Computed values

Zn$_{2}$Si$_{2}$P$_{3}$Bi (#5) | PBEsol+D3 | computed smallest direct gap: 0.694 eV
rutile nickel fluoride | r2SCAN | volume: 11 Å³/atom [experimental value: volume = 11.12 Å³/atom (diffraction)]
CoPt$_{7}$Ge$_{4}$ (#6) | optPBE-vdW | density of states within about 0.4 eV of the Fermi level: 0.390 states/eV per atom
Ti$_{2}$Fe$_{2}$Rh$_{2}$SiAl (#115), on the lattice of Ti2Fe2Rh2GaAl | AM05 | density of states within about 0.2 eV of the Fermi level: 0.617 states/eV per atom | spin polarisation near the Fermi level: 48.96 % | largest spin moment on one atom: 0.471 μB
Gd2SbO2 (I4/mmm) | PBEsol | formation energy: -2.8 eV/atom
C$_{6}$H$_{6}$AlIO$_{2}$ (#2), at 2 GPa | r²SCANh | computed band gap: 3.7 eV
In$_{5}$P$_{3}$Sb$_{2}$ (#44), +4.5% biaxial strain in the (001) plane | PET-MAD-S 1.6 (machine-learned potential) | energy relative to the unstrained cell: 23.81 meV/atom | mean in-plane stress, positive in tension: 2.815 GPa
Ta$_{2}$MoCrN$_{4}$ (#187) | HSE06 | density of states within about 0.2 eV of the Fermi level: 0.330 states/eV per atom